Se (R-3): theory against experiment

### Band gap
| source | value | notes |
|---|---|---|
| rev-vdW-DF2 | 0.88 eV | calculated |
| GGA-PBE | 1.18 eV | calculated |
| HLE16 | 1.58 eV | calculated |
| LDA | 0.66 eV | calculated |
| rVV10 | 0.93 eV | calculated |
| PBE+D3(BJ) | 0.87 eV | calculated |
| HSE06 | 2.05 eV | calculated |
| r²SCAN+D3(BJ)+SOC | 1.44 eV | calculated |
| GW (G0W0@PBE) | 1.99 eV | calculated |
| DD-r²SCANH with spin-orbit coupling | 2.00 eV | calculated |
| r²SCANh | 1.92 eV | calculated |
| LDA (VWN) | 0.98 eV | calculated |
| PBE0@PBE | 2.72 eV | calculated |
| r²SCAN | 1.45 eV | calculated |
| experiment | 1.9 eV | rhombohedral (Se6 rings) |

### Volume
| source | value | notes |
|---|---|---|
| r²SCAN+D3 | 27.39 Å³/atom | calculated |
| PBE+D3(BJ) | 24.79 Å³/atom | calculated |
| r²SCAN+rVV10 | 27.18 Å³/atom | calculated |
| rev-vdW-DF2 | 25.94 Å³/atom | calculated |
| PET-OMat-S+D3(BJ) (machine-learned potential) | 25.88 Å³/atom | calculated |
| r²SCAN+D3(BJ)+SOC | 27.39 Å³/atom | calculated |
| PBEsol+D3(BJ) | 22.55 Å³/atom | calculated |
| LDA | 23.63 Å³/atom | calculated |
| r²SCAN+D3(BJ) | 27.28 Å³/atom | calculated |
| rVV10 | 27.64 Å³/atom | calculated |
| GGA-PBE | 33.04 Å³/atom | calculated |
| experiment | 27.51 Å³/atom | diffraction |

### Density
| source | value | notes |
|---|---|---|
| rev-vdW-DF2 | 4.897 g/cm³ | calculated |
| r²SCAN+rVV10 | 4.82 g/cm³ | calculated |
| r²SCAN+D3(BJ) | 4.806 g/cm³ | calculated |
| r²SCAN+D3 | 4.79 g/cm³ | calculated |
| GGA-PBE | 3.97 g/cm³ | calculated |
| experiment | 4.71 g/cm³ | rhombohedral Se6 (cyclohexaselenium), 293 K, X-ray density, X-ray diffraction |

### Lattice constant a
| source | value | notes |
|---|---|---|
| rev-vdW-DF2 | 11 Å | calculated |
| r²SCAN+D3(BJ) | 11.25 Å | calculated |
| experiment | 11.362 Å | diffraction |
| experiment | 11.36 Å | rhombohedral |
| experiment | 11.4 Å | rhombohedral, X-ray diffraction |

### Lattice constant c
| source | value | notes |
|---|---|---|
| r²SCAN+D3(BJ) | 4.481 Å | calculated |
| experiment | 4.47 Å | rhombohedral, X-ray diffraction |
| experiment | 4.429 Å | diffraction |
| experiment | 4.43 Å | rhombohedral |